DFT results

HfZrO4 (I41/a) | LDA | volume per atom 10.7 A^3/atom
Hf2ReS5Se3W (Pm) | r2SCAN+D3(BJ) | density of states within about 0.4 eV of the Fermi energy 0.345 states/eV per atom
Sc<sub>3</sub>In<sub>2</sub>N<sub>5</sub> (scandium indium nitride) (C2/m) | PET-OMAD-S (machine-learned potential) (remark: without LO-TO splitting) | maximum zone-center phonon frequency (no LO-TO splitting) 579 1/cm
GeO<sub>8</sub>SiZr<sub>2</sub> (I-4), ε = -3.6% along [001], all other strain components zero | rigid-ion Morse (force field) | strain energy 19.02 meV atom⁻¹ | uniaxial stress (tension positive) -17.67 GPa
TaMoZr<sub>2</sub>Si<sub>4</sub> (tantalum molybdenum zirconium silicide) (Pmmm), pressure: 2.5 GPa | PBEsol | density of states within about 0.2 eV of the Fermi energy 0.665 states/eV per atom
Ir-Pt compound IrPt<sub>7</sub> (Cmmm), -1.5% equibiaxial strain in (001), other strain components zero | PBEsol | density of states within about 0.2 eV of the Fermi energy 1.570 states/eV per atom | strain energy 13.90 meV atom⁻¹ | average in-plane stress (σ<sub>xx</sub> + σ<sub>yy</sub>)/2 (tensile > 0) -10.56 GPa
InNa<sub>2</sub>AgO<sub>2</sub> (indium sodium silver oxide) (I4mm) | PBE | volume per atom 18.1 A^3/atom
CdMnSe<sub>2</sub> (cadmium manganese selenide) (C2/m), +1% equibiaxial strain in (010), other strain components zero | PBEsol | maximum local spin moment 4.167 Bohr magnetons | strain energy 1.994 meV atom⁻¹ | average in-plane stress (σ<sub>xx</sub> + σ<sub>yy</sub>)/2 (tensile > 0) 1.630 GPa
WMoS<sub>4</sub> (tungsten molybdenum sulfide), 2D sheet | SCAN | ionization potential (IP) 6.01 eV
BrCs<sub>2</sub>I (Fm-3m) | LAK (remark: without LO-TO splitting) | maximum zone-center phonon frequency (no LO-TO splitting) 76 1/cm
MoSe2 (Pa-3), at 1.5 GPa | LDA | magnetic moment per atom 0.52 Bohr magnetons per atom
wurtzite indium mononitride (P6<sub>3</sub>mc), [0001]–[1-100] shear strain: +2.4% | PBEsol | ⟨d<sub>NN</sub>⟩ 2.155 Å | shortest In–neighbor distance in the first coordination shell 2.155 Å | maximum distance from In to its first-shell neighbors 2.166 Å
Cl<sub>3</sub>In<sub>4</sub>N<sub>3</sub> (Cm), (001)-plane biaxial strain: +0.5% | HSE06@PBE (remark: doubtful: the step to a band edge, which was taken from another method's bands, may not hold here) | calculated lowest direct bandgap 0.505 eV
WMoN<sub>2</sub> (tungsten molybdenum nitride) (P3m1), pressure: 4 GPa | PBEsol | lattice parameter along the a axis 2.823 Å | length of lattice vector c 11.38 Å | density 13.02 g/cm³ | ⟨d<sub>NN</sub>⟩ 2.139 Å | shortest W–neighbor distance in the first coordination shell 2.114 Å | maximum distance from W to its first-shell neighbors 2.220 Å
Sr<sub>2</sub>BiNbO<sub>6</sub> (strontium bismuth niobium oxide) (Pmm2) | PBEsol (remark: doubtful) | harmonic average of the effective mass of holes over crystal directions 1.142 m0
monoclinic HfO2 (P21/c), -3% uniaxial strain along [001], other dimensions held | optB88-vdW | effective mass of electrons 1.38 m0
CdZnSSe (P3m1), -2.4% biaxial strain in the (0001) plane | Stillinger-Weber (force field) | strain energy 11.59 meV atom⁻¹ | average in-plane stress (σ<sub>xx</sub> + σ<sub>yy</sub>)/2 (tensile > 0) -3.273 GPa
Rb2Sr8Si3S5 (Fmm2) | PBEsol (remark: doubtful) | density of states within about 0.4 eV of the Fermi energy 0.465 states/eV per atom
Pd-Ni-Ag-In compound PdNi<sub>6</sub>AgIn<sub>4</sub> (Pmm2), (001)-plane biaxial strain: +1.5% | PBEsol | density of states within about 0.4 eV of the Fermi energy 0.780 states/eV per atom
Mg<sub>2</sub>CdZn<sub>2</sub>Te<sub>5</sub> (magnesium cadmium zinc telluride) (Imm2), (010)-plane biaxial strain: +0.75% | r2SCAN | maximum distance from Te to its first-shell neighbors 2.832 Å | strain component in the direction normal to (010) -0.589 %
VNb<sub>2</sub>TaO<sub>8</sub> (vanadium niobium tantalum oxide) (Cmm2) | PET-OMat-S (machine-learned potential) (remark: without LO-TO splitting) | maximum zone-center phonon frequency (no LO-TO splitting) 711 1/cm
Fe-Pt-Ni compound Fe<sub>3</sub>PtNi<sub>2</sub> (C2/m) | WC | magnetic moment per atom 1.62 Bohr magnetons per atom
NdOCl (P4/nmm) | PBEsol | volume per atom 17.5 A^3/atom; vs expt.: volume 18.25 Å³/atom (diffraction)
NbWO5 (Amm2) | PET-OMAD-S (machine-learned potential) | bulk modulus K 204 GPa
S<sub>3</sub>Se<sub>3</sub>Sn<sub>2</sub>Zr (Cm) | r2SCAN+rVV10 | formation enthalpy -0.86 eV atom⁻¹
Ni<sub>3</sub>Sn<sub>2</sub>Sb<sub>2</sub> (nickel tin antimonide) (C2/m) | SevenNet-0 (machine-learned potential) | volume per atom 18.6 A^3/atom
SrCaMn2O6 (Fm-3m), on the lattice of SrCaTi2O6 | PBEsol | ⟨d<sub>NN</sub>⟩ 2.096 Å | mean distance between the manganese site and the 6 closest atoms 1.935 Å
zinc silicon nitride (P3m1) | PET-OMAD-S (machine-learned potential) | volume per atom 10.5 A^3/atom
scandium orthoniobate (P-4m2) | RPBE (remark: doubtful) | effective mass of electrons 0.61 m0
niobium hemicarbide (Pnma) | vdW-DF-cx | density of states within about 0.4 eV of the Fermi energy 0.457 states/eV per atom
GaCoO<sub>3</sub> (gallium cobalt oxide) (Pm-3m) | LDA | magnetic moment per atom 0.27 Bohr magnetons per atom
HfZrSi2O8 (I-4m2), +2.4% uniaxial strain along [100] | HSE06@PBE | calculated lowest direct bandgap 7.090 eV